Task: estimate the r²SCAN result for YScSe2 (space group P4/mmm, tetragonal).
Answer: density of states within about 0.2 eV of the Fermi level 0.572 states/eV per atom, mean Fermi velocity 6.683 10⁵ m/s, Drude plasma energy (mean over directions) 6.048 eV, Drude plasma energy (in the basal plane) 6.051 eV, Drude plasma energy (along c) 6.040 eV and resistivity times mean free path, ρλ (mean over directions) 10.07 10⁻¹⁶ Ω m²

Q: What does MS1 give for diamond-cubic germanium (at 3 gigapascals)?
A: The volume is 22.0 Å³/atom.
Experiment gives Ge (Fd-3m) at ambient pressure a volume of 22.64 Å³/atom (298 K, diffraction).

Q: What does GGA-PBEsol give for TiSi5C6 (space group P3m1, trigonal)?
A: The elastic Debye temperature is 847.5 K.

Q: What does rev-vdW-DF2 give for Ti2ZnGa3 (space group R-3m) (on the lattice of Zr2ZnGa3)?
A: The density of states within about 0.2 eV of the Fermi level is 0.690 states/eV per atom.

Q: What does HSE06 give for CaCu4In (space group F-43m, cubic) (+0.75% [001] uniaxial strain)?
A: The calculated band gap is 0.00 eV.

Task: estimate the HSE06 result for AgMnInTe3 (space group P1, triclinic) (+3% biaxial (100) strain at constant perpendicular cell length).
Answer: magnetic moment 0.00 μB/atom

Task: estimate the HSE06 result for ordered Hf0.5Zr1.5Pd (space group P4mm, tetragonal) (at 8 gigapascals).
Answer: lowest optical phonon at the zone centre (negative if imaginary) 73.84 cm⁻¹

Task: estimate the HSE06 result for Ag2ZnGeS4 (space group I-42m).
Answer: elastic Debye temperature 263.8 K